Simulation summary

Within DFT (PBEsol), hcp Li (+1.2% biaxial strain in the (11-20) plane) is found to have a mean density of states in a window of roughly ±0.2 eV centred on E_F of 0.493 states/eV per atom, a Fermi velocity averaged over the Fermi surface of 7.888 10⁵ m/s, an energy relative to the unstrained structure of 0.464 meV atom⁻¹ and an average in-plane normal stress (+ tensile, − compressive) of 0.283 GPa.

Within DFT (r2SCAN), PbSnO3 (space group Amm2, orthorhombic) (-3% uniaxial strain along [001], other dimensions held) is found to have a theoretical VBM–CBM gap of 1.89 eV. As measured, unstrained PbSnO3 (Fd-3m) has a band gap of 2.8 eV (powder, UV-vis diffuse reflectance).

Al2SnO5 (space group Cmcm, orthorhombic) (+1.6% biaxial strain in the (001) plane) was studied in MACE-MPA-0 (machine-learned potential), where its average volume per atom equals 11.5 Å^3/atom.

Within DFT (PBE), InGaN2 (space group P3m1) (+0.5% uniaxial strain along [0001]) is found to have an energy relative to the unstrained structure of 0.236 meV atom⁻¹ and a stress along the uniaxial loading direction (positive for tension) of 1.219 GPa.

polar orthorhombic ZrO2 was studied in DFT (PBEsol) (remark: without LO-TO splitting), where its top zone-centre optical mode equals 711 cm^-1. In experiments on ZrO2 (monoclinic, P21/c), the highest zone-centre phonon is 757 cm⁻¹ (highest Raman-active mode, Raman spectroscopy).

Yb2SO (space group P4/mmm) (+1% biaxial strain in the (001) plane) was studied in DFT (PBE) (remark: doubtful), where its a equals 3.742 Å, its ⟨d_NN⟩ equals 2.630 Å, its shortest O nearest-neighbour distance equals 2.630 Å and its distance from oxygen to the furthest atom in its first coordination sphere equals 2.646 Å.

Ti2CrMoAl12 (space group P4/mmm) was studied in PET-OMat-S (machine-learned potential), where its second-order elastic constant C44 equals 90.21 GPa, its polycrystalline Poisson's ratio ν (Hill average) equals 0.204, its isotropic aggregate V_P equals 7.497 km s⁻¹, its polycrystalline transverse sound velocity equals 4.573 km s⁻¹ and its Debye characteristic temperature from elastic data equals 606.3 K.

Mo2SSe3 (space group P-3m1, trigonal) was studied in r²SCAN+rVV10, where its CBM effective mass equals 0.64 m₀.

In2SbAs (space group I-42m, tetragonal) was studied in DFT (PBE), where its average volume per atom equals 32.9 Å^3/atom.

ZrTiH2 (space group Pmmm) was studied in DFT (r2SCAN), where its mean density of states in a window of roughly ±0.2 eV centred on E_F equals 0.466 states/eV per atom and its Fermi velocity averaged over the Fermi surface equals 3.303 10⁵ m/s.

beta-quartz SiO2 was studied in DFT (LDA) (remark: doubtful), where its hole effective mass (harmonic mean over directions) equals 2.992 m₀.

Within GW (G0W0@LDA), InAl2P3 (space group P3m1, trigonal) is found to have a theoretical minimum vertical band gap of 2.698 eV.

AgFeC2O6 (space group R-3, rhombohedral) was studied in PBE0 (remark: not the ground state), where its net magnetic moment μ equals 0.50 μB per atom.

AlB7As8 (space group Pmm2) was studied in HSE03, where its theoretical minimum vertical band gap equals 0.860 eV.

AlBP2 (space group P3m1) was studied in DFT (PBE), where its bulk modulus equals 102 GPa.

Cd2TiSiO6 (space group Fm-3m) was studied in MACE-MPA-0+D3(BJ) (machine-learned potential), where its lowest optical phonon frequency at Γ (imaginary shown as negative) equals -240.3 cm^-1.